Computed values

Ba4ZnCd (Cmmm), -1.5% biaxial strain in the (001) plane
functional: r²SCAN
average DOS within approximately ±0.2 eV of the Fermi level: 1.023 states/eV per atom
E(ε) − E(0): 2.039 meV/atom
half-trace of the in-plane stress tensor (compression negative): -0.476 GPa

V4Mo3W (Fmmm)
functional: r²SCAN
average DOS within approximately ±0.2 eV of the Fermi level: 0.903 states/eV per atom

CdRu2Al3 (P4/mmm)
functional: WC
average DOS within approximately ±0.2 eV of the Fermi level: 0.262 states/eV per atom

WAl (P-6m2), with the lattice vectors of TiAl
functional: GGA-PBEsol
average DOS within approximately ±0.2 eV of the Fermi level: 0.633 states/eV per atom
Fermi velocity averaged over the Fermi surface: 6.162 10⁵ m/s

AgGeSb (P63mc)
functional: GGA-PBEsol
remark: doubtful
average DOS within approximately ±0.2 eV of the Fermi level: 0.472 states/eV per atom

WRu (Cmmm), with the lattice vectors of TaRu
functional: r2SCAN+SOC
average DOS within approximately ±0.2 eV of the Fermi level: 0.465 states/eV per atom
Fermi velocity averaged over the Fermi surface: 4.181 10⁵ m/s

Mo6B3C (Amm2), -1% biaxial strain in the (001) plane
functional: r2SCAN+D3(BJ)-ATM+SOC
average DOS within approximately ±0.2 eV of the Fermi level: 0.472 states/eV per atom
E(ε) − E(0): 2.844 meV/atom
half-trace of the in-plane stress tensor (compression negative): -3.935 GPa

LaScGa2 (P4/mmm), +0.5% uniaxial strain along [001]
functional: optB88-vdW
average DOS within approximately ±0.2 eV of the Fermi level: 0.626 states/eV per atom
Fermi velocity averaged over the Fermi surface: 3.660 10⁵ m/s
E(ε) − E(0): 0.141 meV/atom
uniaxial stress (tension positive): 0.440 GPa

ordered Mg0.5Cd0.5PtIn (P-4m2), under biaxial strain of +2% in the (001) plane
functional: HSEsol
average DOS within approximately ±0.2 eV of the Fermi level: 0.375 states/eV per atom
half-trace of the in-plane stress tensor (compression negative): 2.092 GPa

Ti3NbMoAl3 (P4mm)
functional: HSE
average DOS within approximately ±0.2 eV of the Fermi level: 0.643 states/eV per atom

YRuIr (Imma), -3% biaxial strain in the (001) plane
functional: GGA-PBEsol
average DOS within approximately ±0.2 eV of the Fermi level: 0.928 states/eV per atom
E(ε) − E(0): 23.59 meV/atom
half-trace of the in-plane stress tensor (compression negative): -7.451 GPa

L12 Ni3Co (Pm-3m)
functional: r2SCAN+rVV10
remark: doubtful: the cells may be in different spin or electronic states, so their differences needn't come from the stated change
average DOS within approximately ±0.2 eV of the Fermi level: 1.081 states/eV per atom
Fermi velocity averaged over the Fermi surface: 2.826 10⁵ m/s
spin polarization P close to the Fermi level: -76.67 %
largest local spin magnetic moment μ_spin: 1.942 Bohr magnetons
experiment: Ni3Co (alloy, Fm-3m): ordered moment = 1.9 μB (for Co, neutron diffuse scattering)

Ta2W3Ti2 (R-3m), with the lattice vectors of Ta2W3Mo2
functional: GGA-PBEsol
average DOS within approximately ±0.2 eV of the Fermi level: 1.241 states/eV per atom

InSn3 (I4/mmm)
functional: AM05
remark: doubtful
average DOS within approximately ±0.2 eV of the Fermi level: 0.423 states/eV per atom

V2AlC MAX phase (P63/mmc)
functional: HSE
average DOS within approximately ±0.2 eV of the Fermi level: 0.430 states/eV per atom

Hf2MoNi (P4/mmm)
functional: HSE
average DOS within approximately ±0.2 eV of the Fermi level: 0.613 states/eV per atom
Fermi velocity averaged over the Fermi surface: 4.633 10⁵ m/s
isotropic shear modulus μ (Hill approximation): 57.25 GPa
VRH Young's modulus: 152.9 GPa
elastic modulus C11: 263.4 GPa
elastic modulus C12: 117.2 GPa

L12 MnNi3 (Pm-3m), +2% uniaxial strain along [001], other dimensions held
functional: HSE
average DOS within approximately ±0.2 eV of the Fermi level: 0.332 states/eV per atom
spin polarization P close to the Fermi level: -25.45 %
largest local spin magnetic moment μ_spin: 3.972 Bohr magnetons
E(ε) − E(0): 2.663 meV/atom
uniaxial stress (tension positive): 3.584 GPa
experiment: unstrained MnNi3 (Pm-3m): ordered moment = 3.2 μB (for Mn, ordered alloy)

TaVCo6 (Cmmm)
functional: GGA-PBEsol
average DOS within approximately ±0.2 eV of the Fermi level: 1.109 states/eV per atom
spin polarization P close to the Fermi level: -31.04 %
isotropic shear modulus μ (Hill approximation): 115.0 GPa
VRH Young's modulus: 297.2 GPa
largest local spin magnetic moment μ_spin: 0.978 Bohr magnetons
ν (Hill average): 0.291

CsCu4S3 (P4/mmm)
functional: OFR2
remark: doubtful: the average over energy may be far from the value at the Fermi level itself, and can even change the other way
average DOS within approximately ±0.2 eV of the Fermi level: 0.540 states/eV per atom

MoTeS4 (P2/m), +3% biaxial strain in the (100) plane
functional: rVV10
remark: doubtful: it relaxed to a cell whose proportions differ from the given one's by over 8%
average DOS within approximately ±0.2 eV of the Fermi level: 0.565 states/eV per atom
spin polarization P close to the Fermi level: -4.25 %
largest local spin magnetic moment μ_spin: 0.381 Bohr magnetons
E(ε) − E(0): 16.22 meV/atom
half-trace of the in-plane stress tensor (compression negative): 3.627 GPa

Ni5In (Cmmm)
functional: PBEsol+SOC
average DOS within approximately ±0.2 eV of the Fermi level: 1.396 states/eV per atom
largest local spin magnetic moment μ_spin: 0.308 Bohr magnetons
maximum absolute local orbital moment: 0.031 Bohr magnetons

WTiN (P2/m), with the lattice vectors of WMoN
functional: r2SCAN+SOC
average DOS within approximately ±0.2 eV of the Fermi level: 0.569 states/eV per atom

ZrZn7 (Fm-3m)
functional: HSE
average DOS within approximately ±0.2 eV of the Fermi level: 0.410 states/eV per atom

CaPdLiZn (R3m)
functional: SOGGA
average DOS within approximately ±0.2 eV of the Fermi level: 0.458 states/eV per atom
Fermi velocity averaged over the Fermi surface: 6.209 10⁵ m/s

Al4Ge (I4/m)
functional: mBEEF
average DOS within approximately ±0.2 eV of the Fermi level: 0.376 states/eV per atom

AgCu2SbTe4 (I-42m), under biaxial strain of +1.5% in the (110) plane
functional: M11-L
average DOS within approximately ±0.2 eV of the Fermi level: 0.087 states/eV per atom

Zr4AlC2As (P-6m2), on the lattice of Zr4SnC2As
functional: HSE03
average DOS within approximately ±0.2 eV of the Fermi level: 0.405 states/eV per atom

1T-TiSe2 (P-3m1)
functional: rVV10
average DOS within approximately ±0.2 eV of the Fermi level: 0.335 states/eV per atom
Fermi velocity averaged over the Fermi surface: 3.326 10⁵ m/s

PtCu2Al2 (Cm)
functional: HSE
average DOS within approximately ±0.2 eV of the Fermi level: 0.215 states/eV per atom

Sc2N (R-3m)
functional: HSEsol
average DOS within approximately ±0.2 eV of the Fermi level: 0.566 states/eV per atom

BaCuZnIn (R3m)
functional: r²SCAN
average DOS within approximately ±0.2 eV of the Fermi level: 0.678 states/eV per atom
Fermi velocity averaged over the Fermi surface: 4.333 10⁵ m/s

CaCo2Si2 (I4/mmm), with the lattice vectors of CaAg2Si2
functional: HSEsol
average DOS within approximately ±0.2 eV of the Fermi level: 0.361 states/eV per atom
spin polarization P close to the Fermi level: 2.72 %
largest local spin magnetic moment μ_spin: 1.003 Bohr magnetons